Simulation summary

Within r²SCAN+SOC, SrMgAu₂In₂ (space group P3̄m1, #164) is found to have a calculated band gap of 0.00 eV.
SnGeSi (space group Imm2, #44) was studied in HSE06 (remark: doubtful: it relaxed to a cell whose proportions differ from the given one's by over 8%), where its volume equals 20.2 Å³/atom.
InTaO₄ (space group C2/m, #12) (+0.75% uniaxial strain along [010]) was studied in r²SCAN, where its volume equals 14.3 Å³/atom. In experiments on unstrained InTaO4 (P2/c), the volume is 11.98 Å³/atom (diffraction).
Within AM05, LiRbNa₂S₂ (space group P4mm, #99) is found to have a hole mass (harmonic mean over directions) of 0.924 m_e.
Within r²SCAN, CuAu-type In₀.₅Ga₀.₅P (1 + 1 superlattice) is found to have a volume of 22.9 Å³/atom.
Within MACE-MPA-0 (machine-learned potential), BaSrS₂O₈ (space group P3̄m1, #164) is found to have a bulk modulus of 49 GPa.
In4GaP2Sb3 (space group R3m) (+2.4% biaxial strain in the (0001) plane) was studied in N12, where its volume equals 30.5 Å³/atom.
rhombohedral WS₂ (+0.5% uniaxial strain along [11-20]) was studied in rev-vdW-DF2, where its volume equals 18.0 Å³/atom. Experiment gives unstrained WS2 (R3m) a volume of 17.74 Å³/atom (diffraction).
Within r²SCAN, Ga3AlPAs3 (space group Pmm2) (+1.5% biaxial strain in the (001) plane) is found to have a longest distance from Ga to its first shell of neighbours of 2.461 Å and a strain normal to the (001) plane of -1.343 %.
InAlB₂P₄ (space group Pmm2, #25) was studied in r²SCAN, where its formation energy equals -0.17 eV/atom.
Within HSE06, Cd4SSe2Te (space group P-4m2) (at 2 GPa) is found to have a change in volume of -3.668 %.
Within r²SCAN, Sr₂Ni₂In₅Sn (space group C2, #5) is found to have a volume of 24.4 Å³/atom.
Within PBEsol, Li₂MgCl₂Br₂ (space group Cmmm, #65) is found to have a formation energy of -1.78 eV/atom.
Within PBEsol, Y₂AlInO₆ (space group Cm, #8) (remark: doubtful) is found to have a hole mass (harmonic mean over directions) of 2.425 m_e.
Within PBEsol, Ca₃Mg₃La₄ (space group P2/m, #10) (remark: doubtful: the cells may differ in a second way, such as a distortion that only some of them made, so their differences needn't come from the stated change) is found to have a volume of 32.1 Å³/atom.
MgCa₂F₆ (space group P3̄1m, #162) was studied in r²SCAN+rVV10, where its volume equals 13.2 Å³/atom.
Within r²SCAN, VGe₂ (space group I4/mmm, #139) is found to have a lattice constant a of 3.259 Å, a lattice constant c of 8.177 Å, a density of 7.502 g/cm³, a mean distance to the nearest neighbour of 2.638 Å, a shortest distance from V to its first shell of neighbours of 2.653 Å and a longest distance from V to its first shell of neighbours of 2.773 Å.
Within LDA, RbKTl₂Au₄Te₄ (space group C2/m, #12) is found to have a calculated band gap of 0.00 eV.
LaYV2O8 (space group I-4m2) was studied in vdW-DF-cx (remark: doubtful), where its hole mass (harmonic mean over directions) equals 3.972 m_e.
ordered In₀.₄Al₀.₆As (space group Imm2, #44) was studied in r²SCAN, where its formation energy equals -0.53 eV/atom.
Within PBEsol, Cs2CdZnP2 (space group P-6m2) is found to have a calculated band gap of 0.19 eV.
Within PET-OMAD-S (machine-learned potential), ScIn2Te2S2 (space group Cm) is found to have a formation energy of -0.76 eV/atom.
Within PBEsol+SOC, LaMn₂O₆ (space group P3̄1m, #162) is found to have a density of states within about 0.2 eV of the Fermi level of 0.453 states/eV per atom, a largest spin moment on one atom of 2.343 μB and a largest orbital moment on one atom, in size of 0.024 μB.
TiMnTe₄ (space group P3̄m1, #164) (at 0.5 GPa) was studied in HSE06, where its density of states within about 0.2 eV of the Fermi level equals 0.393 states/eV per atom, its spin polarisation near the Fermi level equals 70.85 % and its largest spin moment on one atom equals 3.968 μB.
Within r²SCAN, FeRuAl₄ (space group Cmmm, #65) is found to have a bulk modulus of 174 GPa.
Hf₅Mg (space group P4/mmm, #123) was studied in HISS, where its density of states within about 0.2 eV of the Fermi level equals 0.769 states/eV per atom.
La₂CuPtAu₂Ge₄ (space group C222, #21) was studied in vdW-DF-C09 (remark: doubtful: it includes the strain energy of another functional's geometry), where its formation energy equals -0.65 eV/atom.
K₃RbAg₂Bi₂ (space group Pm, #6) was studied in HSE06, where its calculated band gap equals 1.24 eV.
Within r²SCAN, Cs₂RbTlCl₄ (space group I4/mmm, #139) is found to have a volume of 39.0 Å³/atom.
Au₂Al (space group Cmc2₁, #36) was studied in PBEsol, where its density of states within about 0.2 eV of the Fermi level equals 0.273 states/eV per atom.
Within HISS, ordered In₃Se₀.₅S₁.₅ (space group Pm, #6) is found to have a volume of 25.2 Å³/atom.
CaPtAl (space group P-62m) was studied in HSE06, where its density of states within about 0.2 eV of the Fermi level equals 0.316 states/eV per atom, its shear modulus (Hill average) equals 36.62 GPa, its Young's modulus (Hill average) equals 96.66 GPa, its elastic constant C11 equals 124.4 GPa, its elastic constant C12 equals 74.08 GPa and its elastic constant C13 equals 62.85 GPa.